Benchmark for Ag2ZnSnS4 (I-4)

Density: calculated: HSE06+D3 4.93 g/cm³; PBEsol 4.921 g/cm³; HSE06 4.71 g/cm³; r²SCAN 4.77 g/cm³; r2SCAN+rVV10 4.85 g/cm³ | expt.: 4.822 g/cm³ (pirquitasite, X-ray density, natural mineral)
Lattice constant c: calculated: HSE06 10.94 Å; r²SCAN 10.86 Å; PBEsol 10.91 Å | expt.: 10.782 Å (tetragonal)
Lattice constant a: calculated: r²SCAN 5.818 Å; PBEsol 5.716 Å; HSE06 5.838 Å | expt.: 5.814 Å (tetragonal); 5.786 Å (pirquitasite, natural mineral); 5.776 Å (tetragonal); 5.813 Å (295 K, joint neutron and X-ray powder Rietveld refinement)